First-principles data

NiO₄W in P2/c, +1% biaxial strain in the (001) plane by PBEsol (remark: not the ground state) => theoretical energy gap 0.46 eV [expt.: NiO4W (P2/c): optical gap 3.0 eV (from a Tauc plot that assumes an indirect gap, at room temperature, by optical absorption, on a platelet of compacted powder)]
PdZr₂ in C2/m by r²SCAN => crystal density 7.985 g/cm³, mean nearest-neighbour distance 2.900 Å, a-axis length 11.30 Å, cell length b 3.335 Å, c lattice constant 3.336 Å, ∠(a, c) of the conventional cell 107.2 degrees [expt.: PdZr2 (amorphous): density 7.84 g/cm³ (melt-spun metallic glass, nominal composition)]
Sn3S5Se in P31m, -1.5% biaxial strain in the (0001) plane by HSE06+D3(BJ) => theoretical smallest direct gap 2.408 eV, energy relative to the unstrained structure 5.354 meV per atom, average in-plane stress (tensile positive) -2.628 GPa
BiCl₂ScSe₂ in Cm by HSE06+D3(BJ) => atomic volume 26.5 Å³/atom
NaTlTeSe4 in Cm by HSE06 => theoretical smallest direct gap 1.407 eV
C₂N₄Si in Pn-3m, at 4 GPa by LDA => average electronic part of the relative permittivity 2.626, orientationally averaged refractive index in the long-wavelength limit 1.621, refractive index difference ne − no 0.000
AlO₃Y in Imma by PBEsol => atomic volume 10.1 Å³/atom [expt.: AlO3Y (P63/mmc): volume 12.34 Å³/atom (diffraction)]
Cu₃In₂O₆Sc in C2/m by PET-OMat-S (machine-learned potential) => atomic volume 13.9 Å³/atom